{"compound": "Al3B5N8", "space_group": "P3m1", "method": "r²SCAN+D3(BJ)", "cell volume per atom [Å^3/atom]": 10}
{"compound": "gold (Au)", "method": "GGA-PBEsol", "cell volume per atom [Å^3/atom]": 17, "lab value": "volume = 16.88 Å³/atom (293 K, diffraction)"}
{"compound": "Ru2GeSi", "space_group": "Pmn21", "system": "-0.5% biaxial strain in the (001) plane", "method": "MACE-MPA-0 (machine-learned potential)", "cell volume per atom [Å^3/atom]": 14}
{"compound": "ordered In0.5Al0.5Sb", "space_group": "P3m1, #156", "method": "GGA-PBEsol", "cell volume per atom [Å^3/atom]": 32}